First-principles data

Formula; Space group; System; Functional; Remark; Result; experiment
Mn₂AlB₂ MAB phase; No. 65; -; PBEsol; -; lowest optical phonon frequency at Γ (imaginary shown as negative) 220.7 cm^-1; -
Ba2SbBr; R-3m; -; mBEEF; -; cell volume per atom 44 Å3/atom; -
SrHfO₃; No. 148; under biaxial strain of -1% in the (0001) plane; HSE06; -; computed Eg 6.3 eV; unstrained SrHfO3 (cubic perovskite, Pm-3m): band gap = 6.1 eV
Na₃LiCu₄S₄; No. 12; -; HSE06; -; computed Eg 1.6 eV; -
kesterite Cu₂HgSnS₄; -; -; HISS; -; computed Eg 1.1 eV; Cu2HgSnS4 (I-42m): band gap = 0.9 eV (powder, diffuse reflectance)
Ba2MgAgAu4Zn4; C2/m; -; r²SCAN; -; mean distance between the silver site and the 12 closest atoms 2.946 Å; -
Sr₂RuGa; No. 160; under 1.5 GPa pressure; PET-OMAD-S (machine-learned potential); -; cell volume per atom 30 Å3/atom; -
VNi₂; No. 63; -; SevenNet-0 (machine-learned potential); -; lowest optical phonon frequency at Γ (imaginary shown as negative) 128.1 cm^-1; -
MgZnS2; P3m1; +1.2% biaxial strain in the (0001) plane; r²SCAN; -; cell volume per atom 21 Å3/atom; -
ScAlN2; R-3m; at 4 GPa; HSE06; -; computed Eg 1.8 eV; -
TiSi₃C₄; No. 115; -; PBEsol; -; Debye temperature derived from elastic moduli 788.0 K; -
Au₂AgAl; No. 166; -; LDA; -; formation enthalpy -0.2 eV atom⁻¹; -
MgCu₂Ga; No. 123; [100], [001] shear strain component = +1.2%; r²SCAN; -; "electronic DOS in a window of about ±0.2 eV centered on the Fermi energy 0.256 states/eV per atom; average electron speed at the Fermi level 11.13 10⁵ m/s; total energy per atom referenced to zero strain 0.407 meV per atom; tangential stress 0.771 GPa"; -
SrCa3S4; P4/mmm; +1.5% uniaxial strain along [110]; BEEF-vdW; -; lowest optical phonon frequency at Γ (imaginary shown as negative) 71.96 cm^-1; -
Pt₃Zn; No. 139; in the Ir₃Zn lattice; PBEsol; -; ρ(300 K) 26 uOhm cm; -
CaBi₂TiO₆; No. 146; -; PBEsol; -; computed Eg 2.9 eV; -
KBeAs; No. 187; in the KBeP lattice; HSE06; -; computed lowest direct band-gap energy E_dir 1.668 eV; -
Ba₄SSe₃; No. 65; -; LDA; doubtful: it includes the strain energy of another functional's geometry; formation enthalpy -2.1 eV atom⁻¹; -
Zn2Sn2S3Se; Cm; -; PBEsol; -; formation enthalpy -0.5 eV atom⁻¹; -
CsK₂Tl₂H₅; No. 12; -; mTASK; -; computed Eg 2.1 eV; -
Hg₂Pb₂SSeTe₂; No. 35; -; LDA; -; cell volume per atom 34 Å3/atom; -
MgLa₂SiO₆; No. 87; -; MS-PBEl; -; formation enthalpy -3.1 eV atom⁻¹; -
SnSiSe3; R-3; -; vdW-DF3-opt1; -; cell volume per atom 25 Å3/atom; -
Sc6AlN7; I4/mmm; -; HSE06; -; computed lowest direct band-gap energy E_dir 0.989 eV; -
HfZr₅Rh₄Cu₂; No. 107; under biaxial strain of +4.5% in the (110) plane; HISS; -; computed Eg 0.0 eV; -
YZrO₂; No. 123; -; vdW-DF-cx; -; cell volume per atom 13 Å3/atom; -
BaSrN₆Cl₂; No. 6; -; SevenNet-0 (machine-learned potential); -; "transverse wave speed cT in a polycrystalline solid 2.291 km s⁻¹; Debye temperature derived from elastic moduli 283.8 K"; -
PbHg₄Se₂Te₃; No. 119; -; LDA; -; formation enthalpy -0.1 eV atom⁻¹; -
Ti2V3C4; C2/m; at 4 GPa; r²SCAN; -; electronic DOS in a window of about ±0.2 eV centered on the Fermi energy 0.405 states/eV per atom; -
SrFeF6; R-3; -; r²SCAN; doubtful: two programs disagree under PBEsol; total magnetic moment per atom 0.5 μ_B/atom; -
NbRu₂Mo₅; No. 139; -; HISS; -; electronic DOS in a window of about ±0.2 eV centered on the Fermi energy 0.906 states/eV per atom; -
In6NP4As; R3; +1% biaxial strain in the (0001) plane; r²SCAN; -; "total energy per atom referenced to zero strain 2.283 meV per atom; mean in-plane stress σ∥ (positive = tensile) 1.483 GPa"; -